Computed values

formula & space group & measured & theory & result \\
\hline
copper (Cu) & Fm$\bar{3}$m, cubic & bulk modulus 140 GPa (293 K, soft) & revPBE+D3 & B$_0$ 180 GPa \\
Ga$_2$Ru & Fddd, orthorhombic & - & r2SCAN-L & cell volume per atom 14 Å³/atom \\
CsHoTe$_3$Zn & Cmcm, orthorhombic & a = 4.376, b = 16.721, c = 11.582 Å (153 K, X-ray diffraction, on the paper's own axes) & DFT (PBE) & lattice constant a 4.424 angstrom; unit-cell edge length c 11.696 angstrom \\
mercury(II) telluride (HgTe) & F$\bar{4}$3m, cubic & volume 33.85 Å³/atom (diffraction) & HSEsol & cell volume per atom 34 Å³/atom \\